Calculated properties

[LDA] palladium disulfide (PdS₂) in P6₃/mmc (remark: doubtful): density of states within about 0.2 eV of the Fermi energy = 0.300 states/eV per atom
[PBE] wurtzite ZnO in P63mc, -1.2% uniaxial strain along [0001]: lattice parameter a = 3.300 angstrom, cell length c = 5.242 angstrom, density = 5.468 g/cc, average nearest-neighbor distance ⟨dNN⟩ = 2.001 angstrom, shortest O nearest-neighbour distance = 2.001 angstrom, longest O bond length in the first coordination shell = 2.008 angstrom [measured: unstrained ZnO (P63mc): a = 3.252, c = 5.203 Å, density = 5.6 g/cm³ (pigment)]
[PBEsol] Li7SbO6 in R3: computed direct gap Eg,dir = 3.824 eV
[PET-OMAD-S (machine-learned potential)] Zn₇SSe₆ in Imm2: atomic volume = 21.9 Å³ per atom
[PET-OMAD-S (machine-learned potential)] bct tin in I4/mmm: bulk elastic modulus = 53 GPa [measured: bulk modulus = 56.65 GPa (body-centered tetragonal, high-pressure phase, extrapolated to zero pressure, diamond anvil XRD)]
[EAM (force field)] CuAl₃ in Pm-3m: bulk elastic modulus = 184 GPa
[LDA] ordered In₀.₄Ga₀.₆As in Imm2, (001) biaxial strain, ε = -0.8%: strain energy per atom = 0.992 meV atom⁻¹, mean in-plane stress σ∥ (positive = tensile) = -0.831 GPa
[PBEsol] ordered HgS₀.₅Te₀.₅ in P3m1, -2% strain applied along the [0001] axis: lattice parameter a = 4.410 angstrom, cell length c = 7.060 angstrom, density = 7.833 g/cc, average nearest-neighbor distance ⟨dNN⟩ = 2.615 angstrom, shortest Te nearest-neighbour distance = 2.760 angstrom, longest Te bond length in the first coordination shell = 2.800 angstrom